Calculated properties

[GGA-PBEsol] SrLu2S2H4 [I4/mmm], +1% uniaxial strain along [100] (remark: doubtful: the gap is so narrow that the bands may be crossed or inverted): calculated VBM–CBM gap = 0.11 eV
[HSE] BaSr2TiSn2O9 [P3m1, no. 156]: calculated VBM–CBM gap = 4.73 eV
[rMGGAC] C2INO [P-1, no. 2]: calculated VBM–CBM gap = 2.94 eV
[HSE] YAuOS [R-3m, no. 166] (remark: doubtful): calculated VBM–CBM gap = 0.61 eV
[HSE] Ta6O [C2/m, no. 12], at p = 20 GPa: calculated VBM–CBM gap = 0.00 eV
[DSH] MgSnO3 (magnesium metastannate) [P2_1/m, no. 11], uniaxially strained by -2.4% along [010], zero transverse strain: calculated VBM–CBM gap = 6.10 eV [lab value: MgSnO3 (phase not stated): optical gap 3.38 eV (film, direct allowed, spray-deposited from 1:1 Mg:Sn solution, annealed at 500 C, Tauc plot)]
[HSE] MgB2SiN4 [I-42m]: calculated VBM–CBM gap = 4.29 eV
[LDA (VWN)] RuCuAl2 [P63mc]: calculated VBM–CBM gap = 0.00 eV
[r²SCAN] In2Al5As4P3 [R3m, no. 160]: calculated VBM–CBM gap = 1.29 eV
[HSE] Ir2CuGa [Fm-3m, no. 225], lattice parameters set to Ir2CuAl values: calculated VBM–CBM gap = 0.00 eV
[HSE03] zincblende mercury sulfide: calculated VBM–CBM gap = 0.21 eV [lab value: HgS (F-43m): optical gap 0.54 eV (film, absorption edge from transmission and reflection)]
[HSE] ScNaF4 [P4/mmm]: calculated VBM–CBM gap = 7.72 eV
[HSE] Zn2GaAl2 [P2/m], on the lattice of Mg2GaAl2: calculated VBM–CBM gap = 0.00 eV
[PBEsol+DMFT] WMo2O8 [P-3m1, no. 164], +3% biaxial strain parallel to (0001), zero out-of-plane strain: calculated VBM–CBM gap = 0.00 eV
[GGA-PBEsol] zincblende cadmium selenide, uniaxially strained by +3% along [110], zero transverse strain: calculated VBM–CBM gap = 0.38 eV [lab value: unstrained CdSe (sphalerite, F-43m): band gap 1.7 eV (300 K, direct)]
[HISS+SOC] ordered AgInTe0.5Se1.5 [C2, no. 5]: calculated VBM–CBM gap = 1.26 eV
[HSE] Be2CuInS4 [I-42m]: calculated VBM–CBM gap = 2.88 eV
[GAM] Co4AlIn2Ge [Pmmm, no. 47], (001) in-plane biaxial strain of +3%: calculated VBM–CBM gap = 0.00 eV
[HSE] YInSe2 [R-3m]: calculated VBM–CBM gap = 0.98 eV
[rVV10] CdHg3O4 [Pm], +2% biaxial strain in the (010) plane, other dimensions held: calculated VBM–CBM gap = 0.42 eV
[HSE] CGe2Si5 [I-42m]: calculated VBM–CBM gap = 0.74 eV
[r²SCAN] PtIr2Cu [P4/mmm, no. 123]: calculated VBM–CBM gap = 0.00 eV
[MN15-L] ordered In0.25Al0.75P [Pmm2, no. 25]: calculated VBM–CBM gap = 1.80 eV
[PBE0] BSi2As [I-42d, no. 122], (001) in-plane biaxial strain of -1.5%: calculated VBM–CBM gap = 1.19 eV